First-principles data

Task: estimate the HSE06 result for Zn$_{3}$Se$_{2}$Te (space group P3m1).
Answer: computed lowest direct band-gap energy E$_{dir}$ 1.535 eV

Task: estimate the HSE06+D3(BJ) result for ordered In$_{0.75}$Ga$_{0.25}$Se (space group R3m) (ε_[11$\bar{2}$0] = -1.6%, uniaxial).
Answer: computed lowest direct band-gap energy E$_{dir}$ 1.226 eV, E$_{strain}$ 1.537 meV per atom and uniaxial stress (tension positive) -1.156 GPa

Q: What does PBE0-1/3 give for pseudocubic Si3P4 (space group P-43m) (+1.5% biaxial strain in the (110) plane)?
A: The computed lowest direct band-gap energy E$_{dir}$ is 2.160 eV.

Task: estimate the PBEsol result for ordered AlP$_{0.5}$As$_{0.5}$ (space group P3m1) (under 1 GPa pressure).
Answer: computed lowest direct band-gap energy E$_{dir}$ 1.901 eV

Q: What does r2SCAN give for ordered WS$_{0.75}$Se$_{1.25}$ (space group P3m1) ((0001)-plane biaxial strain: +2.4%)?
A: The computed lowest direct band-gap energy E$_{dir}$ is 0.482 eV.

Q: What does r²SCAN+rVV10 give for PbHg$_{3}$ZnS$_{5}$ (space group R3m)?
A: The computed lowest direct band-gap energy E$_{dir}$ is 0.388 eV.

Task: estimate the HSE06 result for NaLiSrBr₄ (space group Cm, no. 8) (under 1 GPa pressure).
Answer: computed lowest direct band-gap energy E$_{dir}$ 5.499 eV

Task: estimate the GW (G0W0 from HSE06) result for NaLiMgSe2 (space group I-4m2).
Answer: computed lowest direct band-gap energy E$_{dir}$ 3.943 eV

Task: estimate the HSE06 result for Lu$_{3}$NbO$_{7}$ (space group Cmcm).
Answer: computed lowest direct band-gap energy E$_{dir}$ 4.452 eV, hole effective mass (harmonic mean over directions) 2.065 m0, modulus of rigidity (Hill average) 76.92 GPa, aggregate Young's modulus Y (VRH) 198.2 GPa, Poisson's ratio (Voigt–Reuss–Hill average) 0.288 and longitudinal wave speed c$_{L}$ in a polycrystal 5.427 km s⁻¹
When Lu3NbO7 (alloy, Fm-3m) is measured, the band gap is 3.8 eV (absorption edge in optical transmission).

Task: estimate the HSE06 result for rutile tin(IV) oxide (space group P4$_{2}$/mnm) (ε_[001] = +1.2%, uniaxial).
Answer: computed lowest direct band-gap energy E$_{dir}$ 2.706 eV
In the lab, unstrained SnO2 (P42/mnm) shows a band gap of 3.5 eV (approximate).

Task: estimate the r²SCAN+rVV10 result for InSb$_{3}$Se$_{3}$Te$_{3}$ (space group Pm).
Answer: computed lowest direct band-gap energy E$_{dir}$ 0.766 eV

Q: What does HISS give for cadmium monosulfide (space group P3$_{1}$21) (remark: doubtful: this method may have relaxed the cell to another structure than the given one)?
A: The computed lowest direct band-gap energy E$_{dir}$ is 2.574 eV.
Experimentally, CdS (wurtzite, P63mc) has a band gap of 2.42 eV (at Γ).